First-principles data

* Be4O7Te (No. 186): hybrid DFT (HSE06) calculated energy band gap 4.65 eV
* N2PoZr2 (No. 11), no spin: DFT (r2SCAN) calculated energy band gap 0.70 eV
* La2O9Si3 (No. 176): DFT (r2SCAN) calculated energy band gap 4.90 eV
* La3GdW6O24 (P1): hybrid DFT (HSE06) calculated energy band gap 5.32 eV
* Ag5Hg2In5O48S12 (No. 10), start: r²SCAN: GW (G0W0 from r2SCAN) calculated energy band gap 4.06 eV
* body-centered tetragonal indium: DFT (r2SCAN) calculated energy band gap 0.00 eV; vs experimental value: band gap = 0 eV (a metal, no gap)
* Al2BaO6Th (No. 2): hybrid DFT (HSE06) calculated energy band gap 5.64 eV
* AlGeAsO6 (Pmn21): hybrid DFT (HSE06) calculated energy band gap 3.31 eV
* B6Ba4N12Sr5 (No. 215): DD-RSH-CAM with spin-orbit coupling calculated energy band gap 3.95 eV
* AlAs2KS5 (No. 1): DFT (r2SCAN) calculated energy band gap 2.02 eV
* Cd4S7Zn4 (No. 216): DFT (r2SCAN) calculated energy band gap 1.66 eV
* cadmium cyanamide (CdCN2) (No. 166): DFT (r2SCAN) calculated energy band gap 2.78 eV
* Cl6Na3Sc (No. 1): hybrid DFT (HSE06) calculated energy band gap 4.97 eV
* IrNaS2 (No. 166): hybrid DFT (HSE06) calculated energy band gap 2.17 eV
* GeS5Sc5 (No. 12): DFT (r2SCAN) calculated energy band gap 0.00 eV
* rock-salt cobalt(II) oxide (No. 225): hybrid DFT (HSE06) calculated energy band gap 3.51 eV